{"formula": "Ni2MnIn", "sg": "Fm-3m", "xc": "PET-OMat-S (machine-learned potential)", "volume [Å³ per atom]": 14, "experiment": "volume 14.01 Å³/atom (diffraction)"}
{"formula": "Ti2V2Si3Ge", "sg": "Pmm2, #25", "case": "+3% [001] uniaxial strain", "xc": "PBE", "volume [Å³ per atom]": 14}
{"formula": "Au2HfS3", "sg": "Cc", "xc": "PET-OMat-S (machine-learned potential)", "volume [Å³ per atom]": 29}
{"formula": "Mg3SnSe2Te2", "sg": "Pmmm", "xc": "r2SCAN", "volume [Å³ per atom]": 25}
{"formula": "WO3", "sg": "Pm-3m", "xc": "LDA", "volume [Å³ per atom]": 13, "experiment": "WO3 (P21/c): volume 13.24 Å³/atom (diffraction)"}
{"formula": "Rh3AgB4", "sg": "Pmm2, #25", "case": "+1.5% [001] uniaxial strain", "xc": "PBE", "volume [Å³ per atom]": 11}
{"formula": "TiMoMn2", "sg": "Fm-3m, #225", "xc": "PET-OMat-S (machine-learned potential)", "volume [Å³ per atom]": 13}
{"formula": "Ta2WMoC4", "sg": "Amm2, #38", "case": "-1.5% isotropic strain within the (010) plane", "xc": "r2SCAN", "volume [Å³ per atom]": 11}
{"formula": "HgFeAl4Se8", "sg": "F-43m", "xc": "PBEsol", "volume [Å³ per atom]": 22}
{"formula": "Y2CuGa8", "sg": "P4/mmm, #123", "case": "+0.5% [100] uniaxial strain", "xc": "r2SCAN", "volume [Å³ per atom]": 18}
{"formula": "Hf2ZrTiO8", "sg": "P-4m2, #115", "case": "+2.4% isotropic strain within the (001) plane", "xc": "PET-OMAD-S (machine-learned potential)", "volume [Å³ per atom]": 14}
{"formula": "GeSi2N4", "sg": "P2_1/m, #11", "xc": "LDA", "volume [Å³ per atom]": 11}